{"formula": "lanthanum platinum silicide (La₂Pt₃Si)", "sg": "R3̄m", "case": "(112̄3) slab", "xc": "r2SCAN", "WF [eV]": 2.92}
{"formula": "YHf3N4", "sg": "P63/mmc", "case": "dilute Pd solute", "xc": "r2SCAN", "solution energy of Pd relative to its pure element [eV]": 1.13, "enthalpy of solution of Pd at saturation [eV]": 1.77, "change in supercell volume due to one Pd atom [Å³]": -0.1}
{"formula": "Ba₃Ge₂S₇", "sg": "P2₁/c", "case": "(100) slab", "xc": "r2SCAN+rVV10", "VBM depth below vacuum [eV]": 5.40}
{"formula": "CaCu2Si2", "sg": "I4/mmm", "case": "(102) surface", "xc": "r2SCAN", "WF [eV]": 3.54}
{"formula": "strontium copper cobalt oxide (Sr₁₅Cu₈CoO₂₄)", "sg": "C2", "xc": "r2SCAN+U", "magnetic moment [Bohr magnetons per atom]": 0.02}
{"formula": "V2MoO8", "sg": "Cmm2", "case": "neutral O vacancy, O-rich", "xc": "r2SCAN+rVV10", "E_form [eV]": 0.47}
{"formula": "BiAu₃(NO₂)₄(NO₃)₁₆", "sg": "P1̄", "xc": "HSE06+D3", "calculated band gap [eV]": 3.51}
{"formula": "Ru-Pt compound Ru₃Pt", "sg": "P6̄m2", "xc": "r2SCAN", "formation energy from the elements [eV/atom]": 0.00}
{"formula": "kutnahorite (CaMn(CO₃)₂)", "xc": "r2SCAN", "elongation of the equilibrium morphology": 1, "ECS flatness": 1.325, "percentage area of the main crystallographic form in the equilibrium habit [%]": 80, "⟨γ⟩_Wulff [J m⁻²]": 0.53, "5 nm particle formation energy [eV/atom]": -2.036, "Wadell sphericity of the Wulff polyhedron": 0.86}
{"formula": "Th-Ni-Zn compound ThNi₂Zn₃", "sg": "P6/mmm", "xc": "r2SCAN", "magnetic moment [Bohr magnetons per atom]": 0.00}
{"formula": "PbGeS₂", "sg": "Pmc2₁", "xc": "r2SCAN+rVV10", "calculated band gap [eV]": 1.28}
{"formula": "Mn-V-Ga compound Mn₂VGa", "sg": "Fm3̄m", "case": "(110) slab", "xc": "r2SCAN", "WF [eV]": 4.47}
{"formula": "ruthenium metal (Ru)", "xc": "r2SCAN", "formation energy from the elements [eV/atom]": 0.00}
{"formula": "Sc-Al compound Sc₂Al", "sg": "P6₃/mmc", "xc": "r2SCAN", "magnetic moment [Bohr magnetons per atom]": 0.26}
{"formula": "La3Nd2Sn4", "sg": "P21/c", "xc": "r2SCAN+rVV10", "V/N [A^3/atom]": 32.1}
{"formula": "calcium zirconium oxide (Ca₂Zr₃O₈)", "sg": "C2/m", "case": "neutral oxygen vacancy (VO)", "xc": "r2SCAN", "change in net magnetic moment per vacancy [μ_B]": 0.00}
{"formula": "barium tantalum nitride (Ba₂TaN₃)", "sg": "C2/c", "xc": "r2SCAN", "V/N [A^3/atom]": 20.3}
{"formula": "Ag₂HgGeS₄", "sg": "I4̄2m", "xc": "r2SCAN", "high-frequency dielectric constant ε∞ (r2SCAN)": 7.88}
{"formula": "lanthanum chromium nitride (La₃Cr₂N₆)", "sg": "I4/mmm", "xc": "PBEsol", "formation energy from the elements [eV/atom]": -1.17}
{"formula": "gadolinium iron boride (GdFeB₄)", "sg": "Pbam", "xc": "r2SCAN", "formation energy from the elements [eV/atom]": -0.54}
{"formula": "zirconium aluminum germanide (ZrAl₂Ge)", "sg": "I4/mmm", "xc": "r2SCAN", "magnetic moment [Bohr magnetons per atom]": 0.00}
{"formula": "hafnium rhodium germanide (HfRhGe)", "sg": "Pnma", "xc": "r2SCAN", "shear modulus [GPa]": 88, "modulus of elasticity [GPa]": 228}
{"formula": "WNi2", "sg": "Immm", "case": "(110) surface, no spin", "xc": "r2SCAN", "surface energy per unit area [J m⁻²]": 2.63}
{"formula": "M-YTaO4", "sg": "C2/c", "xc": "r2SCAN", "shear modulus [GPa]": 77, "modulus of elasticity [GPa]": 200, "experiment": "YTaO4 (P2/c): Young's modulus = 182 GPa (film, nanoindentation)"}